First-principles data

Compound  Symmetry  Case  Method  Remark  Result  lab value
Ta7Co6  R-3m  -1% biaxial strain in the (0001) plane  GGA-PBEsol  -  volume 14 Å³/atom  -
MoGaF₆  Fm3̄m  -  r²SCAN  -  magnetic moment 0.4 μB/atom  -
NpMn₂Ge₂  I4/mmm  -  HSE  not the ground state; doubtful  volume 20 Å³/atom  -
scheelite HfGeO₄  -  -  GGA-PBEsol  doubtful  hole mass (harmonic mean over directions) 1.376 m_e  -
Rb₂MgMnF₆  Fm3̄m  spins ferromagnetic  GGA-PBEsol  -  bulk modulus 72 GPa  -
Mg₂C₃  C2/m  -  HSE  -  calculated band gap 2.4 eV  -
Ti4AlC2O  P-6m2  -  MACE-MPA-0 (machine-learned potential)  without LO-TO splitting  highest zone-center phonon 540 cm-1  -
antiperovskite Sc₃InN  Pm3̄m  -  HSE  -  volume 18 Å³/atom  volume = 17.60 Å³/atom (diffraction)
Ca₃SiO  Pm3̄m  -  HSE  doubtful: it includes the strain energy of another functional's geometry  formation energy -1.5 eV/atom  -
TaMo₃S₇Se  P3m1  -  r²SCAN+D3(BJ)  -  density of states within about 0.4 eV of the Fermi level 0.183 states/eV per atom  -
RuCoNi₂Si₈  R3̄m  at 3 GPa  GGA-PBEsol  -  density of states within about 0.4 eV of the Fermi level 0.263 states/eV per atom  -
CrPd₃  I4/mmm  -  TM  -  density of states within about 0.2 eV of the Fermi level 1.221 states/eV per atom; spin polarisation near the Fermi level 55.50 %; largest spin moment on one atom 3.042 μB  -